| crystal | space group | measured | theory | volume [Å³ per atom] |
|---|---|---|---|---|
| BiGeAsO₆ | R3 | - | hybrid DFT (HSE06) | 12.7 |
| TiAl₂Si (titanium aluminum silicide) | I-4m2 | - | DFT (PBEsol) | 14.5 |
| NaRu₂As₂ (sodium ruthenium arsenide) | I4/mmm | - | rev-vdW-DF2 | 18.0 |
| Heusler InAu₂Lu | - | volume = 19.84 Å³/atom (diffraction) | DFT (r2SCAN) | 20.2 |
| Ta₂Te (tantalum telluride) | P4/mmm | - | r²SCAN+D4 | 21.9 |
| lithium indium tungstate (LiInW₂O₈) | C2/c | volume = 11.47 Å³/atom (293 K, diffraction) | DFT (r2SCAN) | 11.5 |
| TeSeO₄ | P-4 | TeSeO4 (P1): volume = 15.14 Å³/atom (diffraction) | DFT (r2SCAN) | 15.8 |
| intermetallic CsPd₄Bi₅ | P-6m2 | - | r²SCAN+rVV10 | 26.8 |